GeHf2 (space group I4/mcm) (-1% uniaxial strain along [110]) was studied in OFR2, where its average volume per atom equals 18.7 Å³ per atom.
Within PET-MAD-S 1.6 (machine-learned potential), MgPd2Sc3 (space group P4/mmm) (remark: without LO-TO splitting) is found to have a highest-frequency Γ mode without LO–TO splitting of 265 cm⁻¹.
Within PET-MAD-S 1.6 (machine-learned potential), AgCuZr2 (space group P4mm) is found to have an average volume per atom of 18.8 Å³ per atom.
Within GW (G0W0 from HSE06), AlH5K2 (space group P4/mmm) is found to have a theoretical smallest valence-to-conduction band gap at the same k-point of 5.494 eV.
HgO5Zn4 (space group I4/m) was studied in MACE-MPA-0 (machine-learned potential), where its elastic modulus C44 equals 58.20 GPa, its isotropic Poisson ratio (VRH) equals 0.365, its vL (polycrystal) equals 4.880 km s⁻¹, its polycrystalline shear wave velocity equals 2.249 km s⁻¹ and its elastic-constant Debye temperature TD equals 336.8 K.
F2Mg (space group Fd-3m) was studied in HSE06+BSE, where its EB of the lowest-lying direct exciton equals 3.212 eV, its first bright exciton energy EX equals 5.877 eV and its BSE refractive index at 589 nm equals 1.229. In experiments on F2Mg (P42/mnm), the refractive index is 1.39 (at 500 nm, wavelength approximate).
Within HSE06, Hg4MgS4Se (space group R3m) (+0.8% biaxial strain in the (0001) plane) is found to have a theoretical electronic band gap of 0.75 eV.
AsCa2Mg2P2SbSr2 (space group Cm) was studied in MACE-MPA-0 (machine-learned potential), where its polycrystalline shear wave velocity equals 2.885 km s⁻¹ and its elastic-constant Debye temperature TD equals 318.2 K.
Within WC, NiAu2Zn (space group P4/mmm) is found to have an average volume per atom of 14.6 Å³ per atom.
Bi2F8Mg (space group C2/m) was studied in r²SCAN+rVV10, where its mh* (harmonic average over directions) equals 1.758 m_0.
Within PBEsol, BeKSb (space group P6_3/mmc) is found to have an average volume per atom of 26.8 Å³ per atom.
Within RPA@PBEsol, Mn5W (space group C2/m) (remark: doubtful: it includes the strain energy of another functional's geometry) is found to have a formation energy from the elements of 0.13 eV atom⁻¹.
Pb3Sn2Se2Te3 (space group Imm2) was studied in PBEsol (remark: without LO-TO splitting), where its highest-frequency Γ mode without LO–TO splitting equals 135 cm⁻¹.
Within PET-OMat-S (machine-learned potential), AlCu2Ni2 (space group I4/mmm) (-1% biaxial strain in the (001) plane) is found to have an E_strain of 0.071 meV per atom and an avg. in-plane stress (+ = tension) of 0.111 GPa.
Within PBEsol, AlGa3PSb3 (space group Cm) (-2% biaxial strain in the (010) plane) is found to have a frequency of the lowest Γ-point optical mode (negative values denote imaginary frequencies) of 42.64 cm⁻¹.
Within B1WC, Cl2CuK (space group R-3m) (+1% biaxial strain in the (0001) plane) is found to have a theoretical electronic band gap of 4.79 eV.
Within PBEsol, Au4Ta (space group C2/m) is found to have a polycrystalline shear wave velocity of 1.232 km s⁻¹ and an elastic-constant Debye temperature TD of 162.4 K.
AgAlS2 (space group R-3m) was studied in PBEsol+D3, where its theoretical smallest valence-to-conduction band gap at the same k-point equals 1.981 eV. As measured, AgAlS2 (I-42d) has a band gap of 3.13 eV (single crystal, room-temperature gap).
Within r²SCAN+D4, Au3K3P2 (space group R-3m) (remark: doubtful) is found to have a mh* (harmonic average over directions) of 0.676 m_0.
Mn2Pt3 (space group I4/mmm) was studied in r2SCAN (remark: not the ground state), where its average volume per atom equals 15.0 Å³ per atom.
Pb3S4Sn (space group C2/m) (+1.5% biaxial strain in the (001) plane) was studied in r2SCAN, where its longest Pb–neighbour distance in the first coordination sphere equals 3.027 angstrom and its εzz (z normal to the (001) plane) equals -1.051 %.
Within PBEsol+DMFT, Mg3TaRh4 (space group R-3m) is found to have a largest lasting magnetic moment of any d shell in the paramagnetic regime of 0.028 Bohr magnetons, a largest instantaneous d-shell magnetic moment of 1.129 Bohr magnetons and a quasiparticle mass renormalization of 1.045.
Within LAK, Ge2Ir (space group Fm-3m) is found to have an average DOS within approximately ±0.2 eV of the Fermi level of 0.405 states/eV per atom and an average band velocity magnitude at EF of 7.513 10⁵ m/s.
B3 OZn (+4.5% uniaxial strain along [001]) was studied in PET-OMat-S (machine-learned potential), where its average volume per atom equals 12.5 Å³ per atom. In experiments on unstrained OZn (P63mc), the volume is 11.90 Å³/atom (293 K, diffraction).